PBE+D3(BJ) predicts that CdHgSbF in P-6m2 has an atomic volume of 26.8 Å³/atom.
In experiments on unstrained Rb2SiF6 (Fm-3m), the highest zone-centre phonon is 732 cm⁻¹ (powder, infrared absorption in Nujol mull). DFT-PBEsol gives Rb2SiF6 in Fm-3m (on the lattice of K2SiF6) (remark: without LO-TO splitting) a highest optical phonon frequency at Γ of 729 cm-1.
DFT-r2SCAN predicts that orthorhombic Mg2 Pb1 S4 Sn1 in #65 has an atomic volume of 22.1 Å³/atom.
DFT (LDA) predicts that hexagonal manganese(II) telluride (+1.6% equibiaxial strain in (0001)) has a magnetization M of 0.00 μ_B/atom.
DFT-PBE gives cubic Co1 Cu1 Fe1 Pb1 in #216 a calculated band gap of 0.00 eV.
DFT-PBEsol gives hexagonal Al3 N8 V3 in #174 a lattice parameter a of 8.023 Å, a c lattice constant of 3.116 Å, a volumetric mass density of 3.306 g/cm3, an average nearest-neighbor distance of 1.776 Å, a shortest bond length from N to its first coordination sphere of 1.728 Å and a distance from nitrogen to the furthest atom in its first coordination sphere of 1.925 Å.
DFT-PBE predicts that orthorhombic Nb2 Pd3 Se8 in #55 (-2.4% equibiaxial strain in (010)) has a distance from selenium to the furthest atom in its first coordination sphere of 2.650 Å and a strain perpendicular to the (010) plane of 1.486 %.
DFT (LDA) predicts that monoclinic ordered MgGe0.5Si0.5N2 in #7 (uniaxial strain ε = +1.5% along [001]) has a calculated band gap of 3.15 eV.
DFT (LDA) gives orthorhombic ordered Zr0.5Ti0.5Si in #47 a ΔHf of -0.60 eV/atom.
PBE+U predicts that orthorhombic Co1 Li1 O4 Sb1 in #74 has a ΔHf of -1.90 eV/atom.
DFT-r2SCAN predicts that cubic Ba2 O6 Sn1 Zr1 in #225 (+2.4% shear, axes [001] and [110]) has a strain energy per atom of 2.501 meV atom⁻¹ and a shear stress σs of 2.312 GPa.
DFT (LDA) gives AgCrSe2 in R3m a softest optical mode frequency at q = 0 (negative if unstable) of 57.24 cm-1.
DFT-PBEsol gives Pd3Ni3GeSi2 in P-6 a lattice parameter a of 6.150 Å, a c lattice constant of 3.462 Å, a volumetric mass density of 9.139 g/cm3, an average nearest-neighbor distance of 2.368 Å, a shortest bond length from Si to its first coordination sphere of 2.317 Å and a distance from silicon to the furthest atom in its first coordination sphere of 2.495 Å.
DFT-PBEsol predicts that Ba2BiTaO6 in Pmm2 has a lattice parameter a of 4.050 Å, a lattice parameter b of 7.961 Å, a c lattice constant of 5.385 Å, a volumetric mass density of 7.274 g/cm3 and an average nearest-neighbor distance of 2.124 Å.
DFT-r2SCAN predicts that cubic Ag1 In1 Li2 in #216 has a C44 of 40.13 GPa and a ν_VRH of 0.308.
DFT-PBE predicts that trigonal Au3 K1 O2 in #164 (keeping the RbAu3O2 lattice) has a softest optical mode frequency at q = 0 (negative if unstable) of -28.39 cm-1.
MACE-MPA-0 (machine-learned potential) gives tetragonal Ag1 I2 Tl1 in #123 a softest optical mode frequency at q = 0 (negative if unstable) of -38.75 cm-1.
DFT-PBEsol predicts that CoCrGe2 in P21 has a density of states N(E) averaged over approximately EF ± 0.2 eV of 0.765 states/eV per atom, a DOS spin polarization near EF of -16.04 % and a largest on-site spin moment of 0.716 μB.
HSE06@PBE gives trigonal La2 Lu1 O6 Y1 in #156 (uniaxial strain ε = -0.5% along [0001]) a calculated direct gap Eg,dir of 6.150 eV.
DFT (LDA) gives BaSrRu2O6 in Amm2 (+0.5% biaxial strain in the (010) plane) a density of states N(E) averaged over approximately EF ± 0.2 eV of 0.610 states/eV per atom.
DFT-r2SCAN predicts that tetragonal indium(II) telluride in #140 (+4.5% shear, axes [001] and [100]) has an average nearest-neighbor distance of 3.011 Å, a shortest bond length from In to its first coordination sphere of 2.828 Å and a distance from indium to the furthest atom in its first coordination sphere of 3.726 Å.
DFT (LDA) gives monoclinic Co1 Ni1 Pt2 Si4 in #6 (at 1.5 GPa) a density of states N(E) averaged over approximately EF ± 0.2 eV of 0.294 states/eV per atom.
DFT-PBE gives monoclinic ordered Cd0.5Hg0.5Te in #8 (remark: doubtful: the gap is so narrow that the bands may be crossed or inverted) a calculated band gap of 0.11 eV.
DFT-PBEsol predicts that an atomically thin sheet of molybdenum(IV) sulfide has an average in-plane Young's modulus Y2D of 133.2 N/m.
PET-OMAD-S (machine-learned potential) gives Al4N3P in P-43m a ΔHf of -0.98 eV/atom.
DFT-PBEsol gives orthorhombic Ni1 Pt1 Zr2 in #38 (+1.5% equibiaxial strain in (001)) a density of states N(E) averaged over approximately EF ± 0.2 eV of 0.690 states/eV per atom, an average Fermi velocity of 3.297 10⁵ m/s, a strain energy per atom of 5.867 meV atom⁻¹ and a mean biaxial stress (tension positive) of 3.303 GPa.
DFT-PBE gives SnSiO4 in C2221 (+2.4% uniaxial strain along [100]) a calculated band gap of 2.92 eV.
r²SCAN+D3(BJ) predicts that VOCl in Pmmn (+1.5% biaxial strain in the (001) plane) has a distance from vanadium to the furthest atom in its first coordination sphere of 2.376 Å and a strain perpendicular to the (001) plane of -1.524 %.
PBE0@PBE gives K2SbNbO6 in Pm a calculated direct gap Eg,dir of 4.030 eV.
DFT (LDA) predicts that trigonal S3 Se1 V1 W1 in #156 (under uniaxial strain of +3% in the [11-20] direction, other dimensions fixed) has a magnetization M of 0.12 μ_B/atom.
PET-OMat-S (machine-learned potential) gives rhombohedral Fe1 La2 Mn1 O6 in #148 (uniaxial strain ε = +1% along [0001]) (remark: not the ground state) an atomic volume of 12.5 Å³/atom.
PBE0@PBE gives β-Mg2P2O7 in C2/m (+0.8% biaxial strain in the (001) plane) a calculated direct gap Eg,dir of 8.384 eV.